First-principles data

r²SCAN predicts that Sn2Ir in No. 12 has a volume per atom of 20.8 Å3/atom. As measured, Sn2Ir (Fm-3m) has a volume of 21.22 Å³/atom (diffraction).
GGA-PBEsol gives OsCrTa2 in No. 123 a K0 of 277 GPa.
GGA-PBEsol gives Zn6Te5Se in No. 23 a volume per atom of 24.3 Å3/atom.
r²SCAN gives MgGeTe2 in No. 123 a formation enthalpy of -0.49 eV atom⁻¹.
HSE06+D3 predicts that C12H8AgN5O3 in No. 5 (at p = 1.5 GPa) has a cell length a of 26.69 Å, a lattice constant b of 6.290 Å, a lattice parameter c of 3.555 Å, a mass density of 2.114 g cm⁻³, an average nearest-neighbor distance of 1.191 Å and a d_min(Ag–first shell) of 2.212 Å.
LDA gives Sr2Fe3O5 in Cmmm (remark: doubtful: it includes the strain energy of another functional's geometry) a formation enthalpy of -2.04 eV atom⁻¹.
HSEsol gives Nb4Ti in No. 12 a calculated band gap Eg of 0.00 eV.
SevenNet-0+D3(BJ) (machine-learned potential) gives HfBa2OS3 in No. 71 a volume per atom of 23.8 Å3/atom.
HSE gives Al2SiO5 in No. 58 (at p = 16 GPa) a calculated band gap Eg of 7.22 eV. As measured, Al2SiO5 (andalusite, Pnnm) at ambient pressure has a band gap of 9.2 eV (300 K, normal-incidence specular reflectance).
GGA-PBEsol gives RhScSi in No. 62 a calculated band gap Eg of 0.00 eV.
SevenNet-0 (machine-learned potential) gives cubic perovskite PbCsBr3 an E − E(Pnma) of 20.97 meV atom⁻¹.
HSEsol predicts that Fe6PtMn in No. 187 has a density of states within about 0.2 eV of the Fermi energy of 0.370 states/eV per atom, a spin polarization near EF of -46.56 % and a largest atomic spin magnetic moment of 3.892 Bohr magnetons.
HSE06+D3 predicts that C8H9NS in No. 2 has a volume per atom of 10.3 Å3/atom.
r²SCAN predicts that Ag8Ge in No. 139 has a mass density of 9.971 g cm⁻³, an average nearest-neighbor distance of 2.901 Å, a cell length a of 8.716 Å, a lattice parameter c of 4.102 Å and a mean distance d_avg of the 12 nearest atoms from the Ge site of 2.902 Å.
SevenNet-l3i5 (machine-learned potential) gives SnAu2MgS4 in No. 111 (remark: without LO-TO splitting) a maximum zone-center phonon frequency (no LO-TO splitting) of 286 cm⁻¹.
SevenNet-0 (machine-learned potential) predicts that Au3Cu3Pt2 in No. 6 (Pm configuration, 43% heteroatomic pairs) has an isotropic shear modulus μ (Hill approximation) of 25.69 GPa, an E_VRH of 72.88 GPa, an energy per atom referenced to the P2/m-ordered phase with 67% unlike pairs of 78.65 meV atom⁻¹, a VRH Poisson's ratio of 0.419, an isotropic aggregate VP of 3.417 km s⁻¹ and a transverse wave speed cT in a polycrystalline solid of 1.279 km s⁻¹.
HSEsol predicts that Ir3Te2 in No. 155 (using the Pt3Te2 cell parameters) has a calculated band gap Eg of 0.00 eV.
HSE12s gives Cd2Be3O5 in I-4m2 a calculated Eg^dir of 3.091 eV.
SevenNet-0 (machine-learned potential) predicts that AuCaF5 in No. 2 has a formation enthalpy of -2.25 eV atom⁻¹.
PET-OMAD-S (machine-learned potential) gives Ru2As3P in No. 6 (+2.4% biaxial strain parallel to (001)) a strain energy of 17.76 meV atom⁻¹ and a mean in-plane stress (negative in compression) of 7.143 GPa.
GGA-PBEsol predicts that W3Ta2N5 in No. 38 has a density of states within about 0.2 eV of the Fermi energy of 0.378 states/eV per atom.
mBJ gives W2BiNaSe8 in No. 12 a calculated Eg^dir of 0.422 eV.
LDA predicts that Cs2SiH6 in No. 225 (under uniaxial strain of +2% in the [001] direction) has a hole eff. mass (directional harmonic avg.) of 1.451 m_0, a strain energy of 0.403 meV atom⁻¹ and a stress along the uniaxial loading direction (positive for tension) of 0.481 GPa.
GGA-PBEsol gives SnNiAuAg in No. 156 a softest optical mode frequency at q = 0 (negative if unstable) of 49.27 cm⁻¹.